According to PBEsol, Ag$_{4}$Ba$_{3}$Se$_{6}$Sr (space group Cm, no. 8) has a largest normal-mode wavenumber at the simulation cell's Brillouin-zone center of 174.3 cm⁻¹ and an excess enthalpy over a mechanical mixture of C2/m Ba$_{2}$Ag$_{2}$Se$_{3}$ and C2/m Sr$_{2}$Ag$_{2}$Se$_{3}$ of -6.284 meV per atom.
According to r2SCAN, CGaOY (space group R$\bar{3}$m, no. 166) (remark: without LO-TO splitting) has a highest optical phonon frequency at Γ of 667 cm⁻¹.
According to MACE-MPA-0 (machine-learned potential), TiNi2Ge (space group P63/mmc) (remark: without LO-TO splitting) has a highest optical phonon frequency at Γ of 263 cm⁻¹.
According to LDA, TaNi2In (space group Fm-3m) has a density of states within about 0.2 eV of the Fermi energy of 0.544 states/eV per atom, a ⟨v$_{F}$⟩ of 3.731 10⁵ m/s, a G$_{VRH}$ of 62.94 GPa, an E$_{Hill}$ of 171.9 GPa, an elastic modulus C$_{11}$ of 253.3 GPa and an elastic modulus C$_{12}$ of 193.4 GPa.
According to r2SCAN, CaCu$_{2}$S$_{4}$Si (space group I$\bar{4}$2m, no. 121) (uniaxial ε_[100] = +1.6%, ε$_{⊥}$ = 0) has a softest optical mode frequency at q = 0 (negative if unstable) of 69.91 cm⁻¹, an average high-frequency dielectric constant of 6.104 and a polarization-averaged long-wavelength refractive index of 2.471.
According to r2SCAN, GaMoO4F (space group P4/nmm) (at 4 GPa) (remark: without LO-TO splitting) has a highest optical phonon frequency at Γ of 1018 cm⁻¹.
According to HISS+SOC, Ga$_{4}$NP$_{2}$Sb (space group Pmm2, no. 25) (remark: doubtful) has a computed bandgap of 0.22 eV.
According to PBEsol, CdCs$_{2}$La$_{2}$Te$_{6}$Zn (space group Amm2, no. 38) has a softest optical mode frequency at q = 0 (negative if unstable) of 18.06 cm⁻¹, an average high-frequency dielectric constant of 6.592 and a polarization-averaged long-wavelength refractive index of 2.567.
At the MACE-MPA-0 (machine-learned potential) level, Al$_{2}$AsIn$_{2}$N$_{2}$P (space group Pmm2, no. 25) (remark: doubtful: it relaxed to a cell whose proportions differ from the given one's by over 8%; without LO-TO splitting) shows a highest optical phonon frequency at Γ of 625 cm⁻¹.
At the PBEsol level, C15 Cr$_{2}$Nb (space group Fd$\bar{3}$m, no. 227) shows a volume per atom of 13.5 Å³/atom. In experiments on it, the volume is 14.13 Å³/atom (diffraction).
According to r2SCAN, BaVN2 (space group P4/nmm) has a volume per atom of 15.2 Å³/atom.
At the GW (G₀W₀@HSE06) level, AuO$_{2}$Sc (space group R$\bar{3}$m, no. 166) shows a computed bandgap of 3.27 eV.
At the HISS level, AgAlO$_{2}$ (space group I$\bar{4}$2d, no. 122) shows a computed minimum vertical band gap of 3.552 eV.
At the MACE-MPA-0 (machine-learned potential) level, Hf3ZrO (space group Pm-3m) shows a volume per atom of 18.0 Å³/atom.
At the r2SCAN level, ZrRhNiCu (space group Pmmm) (+1.5% uniaxial strain along [001]) shows a computed bandgap of 0.00 eV.
At the HSE06 level, ordered CdS$_{0.25}$Se$_{0.75}$ (space group Cm, no. 8) shows a computed bandgap of 1.62 eV.
According to PBEsol, MgPb$_{2}$S$_{3}$ (space group Immm, no. 71) has a B$_{0}$ of 63 GPa.
According to PBEsol, Mg$_{2}$P$_{2}$Sr (space group P$\bar{3}$m1, no. 164) has a computed minimum vertical band gap of 2.171 eV.
According to PET-OMAD-S (machine-learned potential), In2Au3Sb5 (space group R3m) has a B$_{0}$ of 54 GPa.
According to r2SCAN, Ba$_{2}$Ni$_{3}$ (space group P$\bar{3}$m1, no. 164) has a lattice parameter along the a axis of 4.166 Å, a lattice parameter c of 9.253 Å, a ρ of 5.380 g/cm^3, an avg. NN distance r$_{NN}$ of 2.540 Å and an average distance d$_{avg}$ from Ni to the 6 nearest atoms of 2.435 Å.
At the PET-OMAD-S (machine-learned potential) level, NbPt$_{2}$ (space group P6/mmm, no. 191) (at a pressure of 12 GPa) shows a volume per atom of 15.1 Å³/atom. Experimentally, NbPt2 (Immm) at ambient pressure has a volume of 15.60 Å³/atom (diffraction).
At the HSE06 level, AlB$_{2}$N$_{3}$ (space group P$\bar{4}$m2, no. 115) shows a computed minimum vertical band gap of 4.710 eV.
According to LAK, Co$_{3}$Mo (space group Pm$\bar{3}$m, no. 221) has a density of states within about 0.2 eV of the Fermi energy of 0.917 states/eV per atom, a ⟨v$_{F}$⟩ of 3.080 10⁵ m/s, a near-E$_{F}$ spin polarization of 0.27 % and a highest spin magnetic moment among all atomic sites of 2.149 μ_B.
According to HSE06, GaAl2PAs2 (space group I-4m2) (-1% uniaxial strain along [001]) has a computed bandgap of 2.09 eV.
According to PET-OMat-S (machine-learned potential), AlCuNi (space group Cmcm, no. 63) (+2.4% isotropic strain within the (010) plane) (remark: without LO-TO splitting) has a highest optical phonon frequency at Γ of 327 cm⁻¹.
At the r2SCAN level, Ga$_{2}$MgN$_{4}$Si (space group I$\bar{4}$2m, no. 121) (-1.5% isotropic strain within the (001) plane) shows a computed bandgap of 3.44 eV.
At the PBEsol level, CaCuGaSr (space group R3m, no. 160) shows a Debye temperature (elastic) of 186.5 K.
At the LDA level, Cu$_{2}$InNi$_{2}$Sn (space group I4mm, no. 107) shows a density of states within about 0.2 eV of the Fermi energy of 0.491 states/eV per atom.
At the PBEsol level, Sc6Si2GeSe3 (space group C2/m) shows a volume per atom of 19.9 Å³/atom.
According to PBEsol, InO$_{2}$STi$_{4}$ (space group P$\bar{6}$m2, no. 187) has an intrinsic resistivity at 300 K of 74.8 micro-ohm cm.
According to rev-vdW-DF2, Br$_{3}$ClS$_{4}$Ti$_{2}$ (space group P1, no. 1) (remark: doubtful: it includes the strain energy of another functional's geometry) has a ΔH$_{f}$ of -1.24 eV atom⁻¹.
According to PET-MAD-S 1.6 (machine-learned potential), As$_{2}$In$_{3}$P (space group Imm2, no. 44) has a ΔH$_{f}$ of -0.38 eV atom⁻¹.